First-principles data

- triclinic O₇Ti₂V₂(010) surface (P1̄), 10.0 Å film: HSEsol CBM depth below vacuum 4.8 eV
- thortveitite-type Ge₂O₇Sc₂ (C2/m), As_Sc, 1 in 6: HSE computed width of the largest electronic gap close to E_F 5.300 eV, computed energy separation between the highest filled and lowest empty states 5.300 eV
- RuIr3Co, (001) film, about 10 Å thick (on the ordered crystal's own axes), with Ni for the outermost Ir: DFT-LDA electronic density of states near the Fermi level (within about 0.2 eV) 1.503 states/eV per atom, spin polarisation near the Fermi level -1.58 %, largest local magnetic moment (spin contribution) 1.130 Bohr magnetons
- cubic AuCuGaSc(110) surface (F4̄3m), 8.9 Å film: GGA-PBEsol electronic density of states near the Fermi level (within about 0.2 eV) 0.470 states/eV per atom
- orthorhombic Al₃CuRu₂(100) surface (Pmma), 10.4 Å film: MS1 electronic density of states near the Fermi level (within about 0.2 eV) 0.594 states/eV per atom
- monoclinic CuNiZr₂(010) surface (P2₁/m), 6.2 Å film: HSE (remark: doubtful: it includes the strain energy of another functional's geometry) surface energy σ 1.9 J/m^2
- In₂Rh₂Sn, thin (101̄0)-oriented layer, about 8 Å thick (on the ordered crystal's own axes), with Pb for the outermost In: r²SCAN work function φ 4.2 eV
- tetragonal Bi₂InY(110) surface (P4/mmm), 11.8 Å film: DFT-LDA electronic density of states near the Fermi level (within about 0.2 eV) 0.584 states/eV per atom
- hexagonal KPZn(112̄0) surface (P6₃/mmc), 6.1 Å film: PBEsol+D3(BJ) surface energy σ 1.0 J/m^2
- orthorhombic Ag₅Au₂Cu (Pmm2): r²SCAN electronic density of states near the Fermi level (within about 0.4 eV) 0.268 states/eV per atom, Ag₅Cu₃–Ag₅Au₃ mixing energy (Pmm2 endmembers as reference) -1.135 meV/atom
- Cu3AsS4 (I-42m), Au substituting for Cu (site 1 of 2), 1 in 12: r²SCAN substitutional energy 1.1 eV
- lenaite (AgFeS₂): r²SCAN-L computed width of the largest electronic gap close to E_F 0.445 eV, computed energy separation between the highest filled and lowest empty states 0.445 eV [measured: AgFeS2 (I-42d): band gap = 0.88 eV (nanostructure, optical measurements on nanowire ensembles)]
- SnWMoS6, neutral Sn-on-S antisite (next to 2 Mo and 1 W) in a sheet, 27-atom cell: r²SCAN (remark: doubtful) work function φ 5.2 eV
- tetragonal CMo₃N₃Ta₃ (P4mm), vanadium atom occupying a molybdenum lattice site (next to 2 N), 1 in 12: r²SCAN substitutional energy -0.4 eV
- CSe₃Ta₃, V_C[0] in a sheet, 28-atom cell: HSE computed energy separation between the highest filled and lowest empty states 0.134 eV
- Ti6Sn2O (Fm-3m), (111) surface, 4.8 Å film: r²SCAN+D3(BJ) surface energy σ 2.0 J/m^2
- cubic Fe₇InN₂ (Fm3̄m): PBEsol+DMFT computed band gap 0.0 eV
- orthorhombic S₃SnZr(010) surface (Pnma), 5.5 Å film: GGA-PBEsol surface energy σ 0.6 J/m^2
- monoclinic Pd₃Se₃Te (Cm): r²SCAN volume per atom 21 Å³/atom
- FeIrB, (100) film, about 8 Å thick (on the ordered crystal's own axes), with Ru for the outermost Fe: r²SCAN work function φ 4.9 eV
- theta-Al₂O₃, Cr_Al (6-fold site), 1 in 12: r²SCAN+rVV10 net spin magnetisation per cell 3 Bohr magnetons
- monoclinic BCaPt₃ (Pm): HSE03 electronic density of states near the Fermi level (within about 0.4 eV) 0.290 states/eV per atom
- rhombohedral AuNi₃Sn₆(112̄0) surface (R3̄m), 4.3 Å film: v2-sregTM (remark: doubtful) electronic density of states near the Fermi level (within about 0.2 eV) 0.531 states/eV per atom
- NbNi₂Sn, thin (110)-oriented layer, about 11 Å thick: HSE work function φ 4.7 eV
- rock-salt ScAs (Fm-3m), (001) surface, 16.2 Å film: HSE (remark: doubtful: it includes the strain energy of another functional's geometry) surface energy σ 0.7 J/m^2
- rhombohedral ordered AlP₀.₂Sb₀.₈(112̄0) surface (R3m), 8.5 Å film: r²SCAN+D4+SOC (remark: doubtful: it includes the strain energy of another functional's geometry) surface energy σ 0.7 J/m^2
- Ni2AuCu (P4mm): BEEF-vdW electronic density of states near the Fermi level (within about 0.2 eV) 1.118 states/eV per atom, mean Fermi velocity ⟨v_F⟩ 2.204 10⁵ m/s, spin polarisation near the Fermi level -61.61 %, largest local magnetic moment (spin contribution) 0.470 Bohr magnetons
- Janus SSeSn, two-dimensional crystal, 2 layers: HSE06@PBE computed band gap 1.5 eV [measured: SSeSn (alloy, P-3m1): band gap = 1.59 eV (nanostructure, diffuse reflectance)]
- orthorhombic Cu₃Nb₄ (Cmmm), Fe_Cu, 1 in 12: HSE substitutional energy 1.4 eV
- tetragonal NbPt₈ (I4/mmm), Oᵢ[0], 27-atom cell, Pt-rich: MACE-MPA-0 (machine-learned potential) formation energy 1.3 eV
- rhombohedral CuGaLaNi (R3m): HSE12s computed band gap 0.0 eV
- monoclinic ordered Ba₀.₅Sr₁.₅CuSi₂O₇ (Cm): MACE-MPA-0 (machine-learned potential) G_H 36.88 GPa, Young's modulus (Voigt–Reuss–Hill average) 96.43 GPa, maximum zone-centre vibrational frequency of the computational cell 944.2 cm-1, Ba₂CuSi₂O₇–Sr₂CuSi₂O₇ mixing energy (P4̄21m endmembers as reference) -0.479 meV/atom, Poisson's ratio from the Hill-averaged bulk and shear moduli 0.307, polycrystalline longitudinal sound velocity 5.718 km/s